Simulation summary

SCAN+rVV10 gives ordered Cs0.5K2.5P in P3m1 a calculated electronic band gap of 0.5 eV. HSE06 gives B7N2P5 in I-4m2 a calculated electronic band gap of 1.4 eV. r²SCAN predicts that Cu4W3NbTi4 in Amm2 has a calculated electronic band gap of 0.0 eV. PBEsol predicts that In3Se in R-3m has a calculated electronic band gap of 0.0 eV. MS0 gives C6H8N10O10 in P-1 (biaxial ε∥ = +1%, (001) plane) a calculated electronic band gap of 2.7 eV. r²SCAN predicts that ordered Sr0.5Ca1.5VO4 in Amm2 (remark: doubtful) has a calculated electronic band gap of 0.0 eV. PBEsol gives ordered Cr3Sn0.5Si0.5 in R-3 a calculated electronic band gap of 0.0 eV. HSE06 gives PbTaNbV2O11 in R3m a calculated electronic band gap of 3.9 eV. As measured, unstrained NbBiO4 (P-1) has a band gap of 3.36 eV (powder, diffuse reflectance). revTPSS predicts that NbBiO4 in P-1 (biaxial ε∥ = +0.5%, (010) plane) has a calculated electronic band gap of 2.7 eV. PBEsol0 gives Pb4SSeTe2 in Imma a calculated electronic band gap of 1.5 eV. WC gives InRh in C2/m a calculated electronic band gap of 0.0 eV. PBEsol gives In2Ga3Y3N8 in P2/m a calculated electronic band gap of 1.2 eV. r²SCAN predicts that ordered Cd0.4Hg0.6Se in R3m has a calculated electronic band gap of 0.0 eV. PBEsol predicts that Pd6MnTa in P4/mmm (at p = 5 GPa) has a calculated electronic band gap of 0.0 eV. In experiments on unstrained SnPbS2 (Pnma), the optical gap is 1.05 eV. TASK predicts that SnPbS2 in Amm2 (biaxial ε∥ = +2%, (001) plane) (remark: doubtful: the k-points may have missed a band edge, or a crossing of bands) has a calculated electronic band gap of 1.7 eV. In experiments on unstrained AlAgS2 (chalcopyrite, I-42d), the band gap is 3.13 eV. DD-RSH-CAM predicts that AlAgS2 in P3m1 (+4.5% shear, axes [1-100] and [0001]) has a calculated electronic band gap of 3.0 eV. PBEsol predicts that Sr3Cd2SnGe in Imm2 has a calculated electronic band gap of 0.0 eV. As measured, In5P2As3 (alloy, F-43m) has a band gap of 0.79 eV (film, 77 K, photoluminescence). PBEsol gives In5P2As3 in I-4m2 (+1.6% biaxial strain in the (110) plane) a calculated electronic band gap of 0.0 eV. PBEsol gives Ni4Cu5Sn3 in P3m1 (+1% biaxial strain in the (11-20) plane) a calculated electronic band gap of 0.0 eV. evGW0@PBEsol predicts that AlCs3F6 in I4/mmm has a calculated electronic band gap of 9.5 eV. MS2 gives TlSrO6I in P312 a calculated electronic band gap of 2.2 eV. r2SCAN+D3(BJ) predicts that ZnSnO2 in P21/m (at p = 10 GPa) has a calculated electronic band gap of 0.4 eV. HSE06 gives ZrCdF6 in Cmme (at the lattice parameters of PbZrF6) a calculated electronic band gap of 6.2 eV. When unstrained SrNb2O6 (P21/c) is measured, the band gap is 4.18 eV (powder, UV-vis diffuse reflectance absorption edge). HSE06 gives SrNb2O6 in P-31m (-2.4% biaxial strain in the (0001) plane, other dimensions held) a calculated electronic band gap of 5.5 eV.